{"formula": "CuMgAuSiTe4", "sg": "I-4, no. 82", "xc": "HSE06+D3", "magnetic moment [μB per atom]": 0.00}
{"formula": "TlNbI3Br2Cl", "sg": "Cc, no. 9", "xc": "r²SCAN+rVV10", "atomic volume [Å3/atom]": 35.3}
{"formula": "Li2PtGe3", "sg": "P63/mmc, no. 194", "xc": "DFT-r2SCAN", "atomic volume [Å3/atom]": 16.5}
{"formula": "TiC", "sg": "P63/mmc", "xc": "DFT-r2SCAN", "shear modulus μ [GPa]": 153, "Young's modulus E [GPa]": 383, "experiment": "TiC (Fm-3m): shear modulus = 186 GPa (single crystal, 298 K), Young's modulus = 489 GPa (polycrystal, 300 K, nanoindentation)"}
{"formula": "Ag2AuGe5P6", "sg": "I-42m, no. 121", "xc": "r²SCAN+rVV10", "magnetic moment [μB per atom]": 0.00}
{"formula": "MgNi4H4", "sg": "I4/m", "xc": "DFT-PBEsol", "D_calc [g/cc]": 6.57, "energy relative to the most stable decomposition products [meV per atom]": 17, "N(E_F) [per eV per atom]": 0.37}
{"formula": "Au2Be3", "sg": "Cmcm", "xc": "DFT-r2SCAN", "D_calc [g/cc]": 11.65, "energy relative to the most stable decomposition products [meV per atom]": 42, "energy of cohesion [eV atom⁻¹]": 3.74, "N(E_F) [per eV per atom]": 0.22}
{"formula": "Hg4Fe2In3Cr3O16", "sg": "R-3m, no. 166", "xc": "r²SCAN+U", "K_0 [GPa]": 159}
{"formula": "PtSnO3", "sg": "R-3, no. 148", "xc": "DFT-HSE06", "calculated E_g (direct) [eV]": 2.46}
{"formula": "K2MoO4 (potassium molybdate(VI))", "sg": "C2/m, no. 12", "xc": "r²SCAN+rVV10", "shear modulus μ [GPa]": 12, "Young's modulus E [GPa]": 31}
{"formula": "Li3Pd4Al", "sg": "Im-3m, no. 229", "xc": "DFT-PBEsol", "formation energy per atom [eV atom⁻¹]": -0.62}
{"formula": "YTiTaO6 (yttrium titanium tantalate)", "sg": "Cm, no. 8", "xc": "r²SCANh", "remark": "without LO-TO splitting", "maximum zone-center phonon frequency (no LO-TO splitting) [cm-1]": 833}
{"formula": "KCuGeS3", "sg": "C2/c, no. 15", "xc": "DFT-r2SCAN", "formation energy per atom [eV atom⁻¹]": -0.77}
{"formula": "Sr2ThNb2WO12", "sg": "C2/c, no. 15", "xc": "DFT-r2SCAN", "D_calc [g/cc]": 6.39, "energy relative to the most stable decomposition products [meV per atom]": 28, "energy of cohesion [eV atom⁻¹]": 6.78}
{"formula": "YTh2H6", "sg": "Cmmm", "xc": "DFT-r2SCAN", "D_calc [g/cc]": 7.91, "energy relative to the most stable decomposition products [meV per atom]": 0, "energy of cohesion [eV atom⁻¹]": 3.99, "N(E_F) [per eV per atom]": 0.18}
{"formula": "La6O6(O2)5", "sg": "C2/m, no. 12", "xc": "DFT-HSE06", "calculated E_g (direct) [eV]": 1.29}